vdW-DF-cx gives Rb4ZnCdPbSn in Cm an average volume per atom of 38.6 Å^3/atom.
r2SCAN+rVV10 predicts that CdSnSCl2 in Cmcm has an average volume per atom of 24.6 Å^3/atom.
LDA gives In4 Ir1 Sr1 in Pmma, no. 51 an average volume per atom of 22.9 Å^3/atom.
PET-OMAD-S (machine-learned potential) predicts that InAl4PSb4 in I-4 has an average volume per atom of 27.9 Å^3/atom.
HSE06 gives ordered LaAl₀.₇₅Ga₀.₂₅O₃ in P1̄, no. 2 an average volume per atom of 11.1 Å^3/atom.
r2SCAN predicts that Ru1 V7 in I4/mmm, no. 139 has an average volume per atom of 13.2 Å^3/atom.
SevenNet-0 (machine-learned potential) gives B1 P2 Ru3 Sc3 in P6̄2m, no. 189 an average volume per atom of 14.1 Å^3/atom.
MACE-MPA-0 (machine-learned potential) gives Pd1 Pt3 Si4 Zr2 in C222, no. 21 an average volume per atom of 15.9 Å^3/atom.
MACE-MPA-0+D3(BJ) (machine-learned potential) predicts that Bi1 Br6 Hg1 Rb1 in P312, no. 149 has an average volume per atom of 37.9 Å^3/atom.
r2SCAN gives chalcopyrite MgSiN2 in I-42d an average volume per atom of 10.5 Å^3/atom.
r2SCAN gives Hf4 Mg1 Zr5 in P4/mmm, no. 123 an average volume per atom of 22.9 Å^3/atom.
SevenNet-0+D3(BJ) (machine-learned potential) gives Cu2 Ge1 S2 Se1 in Cc, no. 9 an average volume per atom of 19.0 Å^3/atom.
HSE06 predicts that Ag1 Cd1 Ga1 Te4 Zn1 in Pm, no. 6 has an average volume per atom of 31.7 Å^3/atom.
PBEsol predicts that Mn1 Re3 Si4 Sr4 in I4̄2m, no. 121 (remark: not the ground state) has an average volume per atom of 23.1 Å^3/atom.
r2SCAN gives ThNF in R-3m an average volume per atom of 15.7 Å^3/atom.
PET-OMat-S (machine-learned potential) gives wolframite-type iron(III) vanadate (remark: not the ground state) an average volume per atom of 10.3 Å^3/atom. Experiment gives FeVO4 (Cmcm) a volume of 11.86 Å³/atom (diffraction).